| crystal | space group | case | observed | method | remark | result |
|---|---|---|---|---|---|---|
| tungsten molybdenum silicide W2MoSi6 | C222, No. 21 | +1.5% uniaxial strain along [100] | - | PET-OMAD-S (machine-learned potential) | - | strain energy Es 3.100 meV/atom; applied uniaxial stress (σ > 0 for tension) 4.917 GPa |
| sodium vanadium sulfide NaVS3 | R3c, No. 161 | on the lattice of NaNbS3 | - | mBJ | - | calculated minimum direct band gap 0.859 eV |
| β-TaNO | P21/c | - | band gap 2.5 eV | PBE0@PBE | - | calculated bandgap 3.97 eV |
| HfO2 | Pca21 | -1% biaxial strain in the (001) plane | unstrained HfO2 (P21/c): volume 11.53 Å³/atom (diffraction) | SevenNet-0 (machine-learned potential) | - | atomic volume 11.1 A^3/atom |
| Cl6 K3 Sb1 | Fm-3m, No. 225 | - | - | DFT-LDA | - | calculated bandgap 3.20 eV |
| w-BN | P6_3mc, No. 186 | +2% uniaxial strain along [1-100] | - | GGA-PBE | - | strain energy Es 6.441 meV/atom; applied uniaxial stress (σ > 0 for tension) 17.20 GPa |
| gallium aluminum arsenide GaAl2As3 | Cm, No. 8 | Cm order with 44% unlike pairs | - | MACE-MPA-0 (machine-learned potential) | - | atomic volume 23.5 A^3/atom |
| NbTe2 | - | sheet, +2.4% biaxial strain in its plane | - | GGA-PBE | - | average nearest-neighbor distance ⟨dNN⟩ 2.839 Å; geometric thickness (center to center of the outermost atoms) 3.622 Å; shortest Nb nearest-neighbour distance 2.839 Å; longest center-to-vertex distance in the Nb coordination polyhedron 2.839 Å |
| thorium silicide ThSi2 | Fm-3m, No. 225 | - | - | LDA (VWN) | doubtful: it includes the strain energy of another functional's geometry | total energy with respect to the I41/amd structure 879.3 meV/atom |
| cubic perovskite SrSnO3 | - | at 7.5 GPa | SrSnO3 (Pnma) at ambient pressure: optical gap 4.1 eV (roughly, an indirect gap, at an unstated temperature) | HSE06@PBE | - | calculated bandgap 3.33 eV |
| rock-salt CaO | Fm-3m | - | band gap 6.9 eV (direct, optical) | GW (G0W0 from PBE) | - | calculated bandgap 5.85 eV |
| La1 O1 P1 Zn1 | P4/nmm, No. 129 | +1% biaxial strain in the (100) plane, other dimensions held | - | GGA-PBE | - | harmonic mean of the directional hole effective masses 0.420 m_e; strain energy Es 1.777 meV/atom; mean in-plane normal stress in the tension-positive convention 1.651 GPa |